formula & symmetry & case & functional & remark & result & measured \\
\hline
monoclinic LaGaSe$_2$ & Pm & - & derived from AMSET without the carriers' screening of phonons (r2SCAN's bands fitted to HSE06's, with spin-orbit coupling), and from the phonons' Boltzmann equation (r2SCAN) & - & peak figure of merit with electrons at 300 K for the calculated lattice 0.065 & - \\
monoclinic TiPN$_3$ & C2/c & - & r²SCAN & - & magnetic moment 0.00 μB per atom & - \\
tetragonal MnRh$_4$In$_3$ & P4/mmm & - & r2SCAN, with independent particles & - & film's extinction coefficient k at 193 nm 1.51; film's refractive index n at 193 nm 1.99; thickness for an optical density of 3 at 193 nm 70 nm & - \\
triclinic NiAsO$_3$($\bar{1}$21) surface & P1 & - & r²SCAN & - & surface energy 0.83 J/m² & - \\
monoclinic SbAs$_3$Te$_6$ & P2$_1$/m & - & an independent-particle absorption spectrum (r2SCAN+rVV10, shifted to G0W0's gap) & - & long-wave birefringence by independent particles 1.249; spread of the onset of absorption between polarisations 0.24 eV; long-wave refractive index by independent particles 5.04; electronic permittivity by independent particles 25.42; limiting solar efficiency of a film 100 nm thick 16.7 %; calculated height of the onset of absorption above the band gap 0.15 eV & - \\
BaAg2Zn3 & P6/mmm & (10-10) surface & r²SCAN & - & surface energy 0.63 J/m² & - \\
rhombohedral Sc$_2$Co$_3$Cu(0001) surface & R$\bar{3}$m & - & r²SCAN & - & surface energy 1.77 J/m² & - \\
triclinic LiMoS$_2$ & P$\bar{1}$ & - & harmonic phonons in HSE06 (as a correction to r2SCAN's) & - & root-mean-square displacement of Li along one axis at 298 K by HSE06 0.133 Å; mean frequency of Li's vibrations by HSE06 277 cm⁻¹ & - \\
trigonal potassium aluminium molybdate & P$\bar{3}$m1 & - & r2SCAN with independent particles and HSE06's gap, at long wavelengths & - & long-wave birefringence by independent particles 0.036; long-wave refractive index by independent particles 1.82 & - \\
cubic Rb$_2$NaGaF$_6$ & Fm$\bar{3}$m & - & HSE06 & - & calculated band gap 8.49 eV & - \\
SiSe & Pnma & - & optB86b-vdW & - & volume 21.5 Å³ per atom & - \\
tetragonal PdPb$_2$ & I4/mcm & - & G0W0 from r2SCAN & - & lifetime of electrons at 2 eV by G0W0 13.1 fs; inelastic mean free path of electrons at 2 eV by G0W0 12.6 nm; inelastic mean free path of electrons at 5 eV by G0W0 1.9 nm; lifetime of holes at 2 eV by G0W0 10.6 fs; inelastic mean free path of holes at 2 eV by G0W0 3.0 nm & - \\
tetragonal Mo$_4$N$_3$ & I4/mmm & - & r²SCAN & - & density 9.18 g/cm³; energy above competing phases 221 meV/atom; cohesive energy 5.52 eV/atom; states at Fermi level 0.65 per eV per atom & - \\
orthorhombic Li$_2$La$_2$Si$_3$ & Cmcm & - & time-dependent r2SCAN & - & main peak of electron energy loss by TDDFT 14.3 eV & - \\
orthorhombic CuAsS$_2$ & Pnma & - & r²SCAN & - & shear modulus 27 GPa; Young's modulus 66 GPa & - \\
cubic Ni$_{12}$Ga$_3$Sn & Im$\bar{3}$m & - & r²SCAN & - & shear modulus 88 GPa; Young's modulus 231 GPa & - \\
rhombohedral CdAl$_4$As$_4$S & R3m & - & r2SCAN, Reuss's bound at 300 K & - & Reuss bulk modulus at 300 K by r2SCAN 71.0 GPa & - \\
monoclinic Lu$_2$Mo$_4$O$_{15}$ & P2$_1$/c & - & r²SCAN & - & density 5.00 g/cm³; energy above competing phases -2 meV/atom; cohesive energy 6.10 eV/atom & - \\
monoclinic BaCaAg & P2$_1$/c & - & r2SCAN, from the optical spectrum & - & plasma energy of the free electrons 2.42 eV & - \\
cubic ScTaRu$_2$ & Fm$\bar{3}$m & - & r²SCAN & - & density 11.23 g/cm³; energy above competing phases -58 meV/atom; cohesive energy 6.80 eV/atom; states at Fermi level 0.10 per eV per atom & - \\
1T-Li$_2$NiO$_2$ & - & - & r2SCAN+U & - & volume 8.3 Å³ per atom & Li2NiO2 (Immm): volume 9.39 Å³/atom (diffraction) \\
tetragonal Cu$_4$ZrSe$_4$ & I$\bar{4}$2m & - & HSE06 & - & calculated band gap 2.51 eV & - \\
hexagonal Er$_3$CuAl$_3$Si$_2$ & P$\bar{6}$2m & - & r²SCAN & - & formation energy -0.70 eV per atom & - \\
monoclinic ZrO2 & P21/c & - & PBE0 & - & electronic permittivity 4.50; lowest optical vibration at Γ 104 cm⁻¹; highest vibration at Γ, with the longitudinal shift 818 cm⁻¹ & ZrO2 (phase not stated): electronic permittivity 4.8 (from refractive index squared) \\
orthorhombic potassium ferrate(VI) & Pnma & - & r2SCAN+U & - & formation energy -1.40 eV per atom & formation enthalpy -1027 kJ/mol \\
cubic Ni$_2$Zn$_3$Ge & Fd$\bar{3}$m & - & r²SCAN & - & calculated band gap 0.00 eV & - \\
thiospinel MnSc$_2$S$_4$(310) surface & - & - & r²SCAN & - & surface energy 0.76 J/m² & - \\
hexagonal BaAg$_4$Al$_6$ & P$\bar{6}$m2 & - & PBEsol & - & resistivity at 300 K of a square wire 8 nm wide 23.0 μΩ cm & - \\
tetragonal RaCu$_2$O$_2$ & I4$_1$/amd & - & HSE06 & - & calculated least direct gap 2.60 eV; calculated band gap with spin-orbit coupling 2.57 eV & - \\
NdHBr2 & No. 194 & - & the Hubbard-I limit (on PBEsol, with multiplets scaled to measurement) & - & f ion's valence in the Hubbard-I limit 3; energy to bring an electron from the filled bands into the f shell, in the Hubbard-I limit 4.2 eV & - \\
stannite-type CuZn$_2$InS$_4$ & - & - & HSE06 & - & lattice thermal conductivity along a at 300 K by the Boltzmann equation in HSE06 13.41 W/(m K); lattice thermal conductivity along b at 300 K by the Boltzmann equation in HSE06 13.41 W/(m K); lattice thermal conductivity along c at 300 K by the Boltzmann equation in HSE06 13.53 W/(m K); free path beyond which half of the heat is carried at 300 K by the Boltzmann equation in HSE06 265.6 nm; mean lattice thermal conductivity with one isotope of each element at 300 K by the Boltzmann equation in HSE06 13.61 W/(m K); share of the heat-carrying phonons' scattering that is by four-phonon collisions at 300 K by the Boltzmann equation in HSE06 16.7 % & - \\
rhombohedral CrFe$_{11}$Si$_4$ & R$\bar{3}$m & gap: HSE06, wavelength: 193, period: 100, width: 30, height: 150 & an index that was given by hand & with an index that was given by hand & wire-grid extinction ratio at 193 nm 21.1 dB; wire-grid transmittance at 193 nm 30 %; film's refractive index n at 193 nm 1.71; film's extinction coefficient k at 193 nm 2.13 & - \\